Compound & Space group & System & Method & Remark & Result & experiment \\
\hline
TiTa2NbAl12 & Pmmm & +2.25% shear strain between [010] and [001] & DFT (PBE) & - & average nearest-neighbor distance 2.718 Å; shortest Ti–neighbor distance in the first coordination shell 2.707 Å; longest Ti bond length in the first coordination shell 2.921 Å & - \\
lithium tantalum niobium oxide (Li$_2$TaNbO$_6$) & No. 148 & uniaxially strained by -0.5% along [11$\bar{2}$0] & DFT (PBEsol) & - & ⟨ε$_⊥$⟩ 0.107 % & - \\
hafnium molybdenum titanium oxide (HfMoTi$_2$O$_8$) & No. 12 & - & DFT (PBEsol) & - & D(E) averaged from about 0.4 eV below to about 0.4 eV above E$_F$ 0.335 states/eV per atom; spin polarisation near the Fermi level 54.90 %; maximum atom-resolved spin moment 1.294 μB & - \\
WS$_2$ (tungsten(IV) sulfide) & - & atomically thin sheet, under an in-plane biaxial strain of +2% & DFT (PBEsol) & - & average nearest-neighbor distance 2.413 Å; geometric thickness (center to center of the outermost atoms) 3.092 Å; shortest W–neighbor distance in the first coordination shell 2.413 Å; longest W bond length in the first coordination shell 2.413 Å & - \\
Nb-W-Al compound NbWAl$_6$ & No. 123 & - & r2SCAN meta-GGA & - & unit-cell parameter a 3.820 Å; length of lattice vector c 8.395 Å; density ρ 5.946 g/cm^3; average nearest-neighbor distance 2.701 Å; shortest Al–neighbor distance in the first coordination shell 2.701 Å; longest Al bond length in the first coordination shell 2.865 Å & - \\
hafnium tin sulfide (HfSnS$_4$) & No. 10 & biaxial ε$_∥$ = -1.5%, (100) plane & SevenNet-l3i5+D3(BJ) (machine-learned potential) & without LO-TO splitting & maximum zone-center phonon frequency (no LO-TO splitting) 334 1/cm & - \\
ordered Na$_{0.75}$Li$_{0.25}$S & No. 187 & -3% [0001] uniaxial strain, lateral dimensions fixed & DFT (PBEsol) & doubtful & direction-averaged optical dielectric constant 4.529 & - \\
Al$_4$PSb$_2$As & No. 25 & - & DFT (PBEsol) & without LO-TO splitting & maximum zone-center phonon frequency (no LO-TO splitting) 385 1/cm & - \\
lead zirconium sulfide (PbZrS$_3$) & No. 62 & - & DFT (PBE) & - & average volume per atom 25.1 A^3/atom & volume = 23.63 Å³/atom (diffraction) \\
PbSi$_5$C$_5$Sn & No. 156 & constrained to the GeSi$_5$C$_5$Sn lattice & DFT (PBEsol) & - & average nearest-neighbor distance 1.922 Å; avg. NN distance at the Pb site (4 neighbors) 2.693 Å & - \\
KBiNb2O6 & P4/mmm & at 10 GPa & DFT (PBE) & - & volumetric change -4.924 % & - \\
ordered Mg$_{0.5}$Zn$_{0.5}$O & No. 46 & uniaxially strained by +0.75% along [010] & HSE06@PBE & - & calculated E$_g$^dir 3.577 eV & Mg0.5Zn0.5O (alloy, P63mc): band gap = 4.5 eV (film) \\
Fe-Ga-Al compound Fe$_9$Ga$_2$Al & No. 139 & - & DFT (PBE) & - & net magnetic moment μ 1.58 μB/atom & - \\
α-manganese monotelluride & No. 194 & uniaxially strained by +0.5% along [1$\bar{1}$00] & DFT (PBE) & - & net magnetic moment μ 0.00 μB/atom & - \\
Ge$_2$Sn & No. 156 & biaxial ε$_∥$ = -1.5%, (0001) plane & DFT (PBE) & doubtful & energy difference ΔE with respect to the unstrained lattice 4.437 meV per atom & - \\
barium tin lead oxide (Ba$_2$SnPbO$_6$) & No. 87 & - & DFT (PBEsol) & - & average electron effective mass 0.33 m_e & - \\
niobium zirconium nitride (NbZr$_3$N$_4$) & No. 65 & - & LAK & - & D(E) averaged from about 0.2 eV below to about 0.2 eV above E$_F$ 0.393 states/eV per atom & - \\
cadmium manganese sulfide (CdMnS$_2$) & No. 12 & +3% (001) biaxial strain, out-of-plane dimension fixed & DFT-LDA & - & calculated E$_g$ 0.44 eV & unstrained Mn0.5Cd0.5S (alloy): optical gap = 2.24 eV (powder, direct-gap plot, (αhν)^2, diffuse reflectance Tauc plot) \\
Fe-Ga compound FeGa$_4$ & No. 229 & - & PET-OMat-S (machine-learned potential) & - & average volume per atom 17.3 A^3/atom & - \\
rubidium potassium vanadium oxide (Rb$_2$K$_2$V$_2$O$_5$) & No. 14 & - & PBE+U & - & average volume per atom 18.9 A^3/atom & - \\
platinum ruthenium nickel silicide (PtRuNi$_2$Si$_4$) & No. 6 & biaxial ε$_∥$ = +1.6%, (001) plane & DFT (PBE) & - & D(E) averaged from about 0.2 eV below to about 0.2 eV above E$_F$ 0.329 states/eV per atom; energy difference ΔE with respect to the unstrained lattice 5.860 meV per atom; mean in-plane stress (negative in compression) 4.299 GPa & - \\
magnesium cadmium zinc sulfide (MgCd$_2$ZnS$_4$) & No. 156 & uniaxially strained by -1.2% along [11$\bar{2}$0] & DFT (PBEsol) & - & average volume per atom 22.7 A^3/atom & - \\
FeCoB2 & Pmn21 & - & MACE-MPA-0 (machine-learned potential) & without LO-TO splitting & maximum zone-center phonon frequency (no LO-TO splitting) 709 1/cm & - \\
Zr3VTi4Si8 & Pmm2 & - & revPBE & - & D(E) averaged from about 0.4 eV below to about 0.4 eV above E$_F$ 0.596 states/eV per atom & - \\
titanium niobium oxide (TiNb$_3$O$_8$) & No. 10 & - & DFT (PBEsol) & - & enthalpy of formation -2.78 eV atom⁻¹ & - \\
Mg$_3$P$_2$ (trimagnesium diphosphide) & No. 164 & biaxial ε$_∥$ = +1%, (0001) plane & DFT (PBEsol) & - & average volume per atom 19.5 A^3/atom & unstrained Mg3P2 (Pn-3m): volume = 20.75 Å³/atom (diffraction) \\
WTi$_3$Se$_2$Te$_6$ & No. 156 & - & DFT (PBE) & - & D(E) averaged from about 0.4 eV below to about 0.4 eV above E$_F$ 0.577 states/eV per atom & - \\
La2MgIn9 & P-3m1 & -1.5% biaxial strain in the (0001) plane & r2SCAN meta-GGA & - & relative change in the (0001) interplanar spacing 0.850 % & - \\
strontium lanthanum tantalum arsenide (Sr$_2$LaTaAs$_4$) & No. 12 & uniaxially strained by -0.5% along [010] & r2SCAN meta-GGA & - & D(E) averaged from about 0.2 eV below to about 0.2 eV above E$_F$ 0.151 states/eV per atom & - \\
PbSi$_4$C$_7$ & No. 174 & uniaxially strained by -1.5% along [1$\bar{1}$00] & PBE+D3(BJ) & - & ⟨ε$_⊥$⟩ 0.315 % & - \\
Mn-Fe-Co-Ni compound MnFeCo$_3$Ni$_3$ & No. 115 & - & SevenNet-0 (machine-learned potential) & - & B$_0$ 126 GPa & - \\
titanium aluminum nitride (TiAlN$_2$) & No. 115 & - & BLYP & doubtful: it includes the strain energy of another functional's geometry & enthalpy of formation -1.53 eV atom⁻¹ & - \\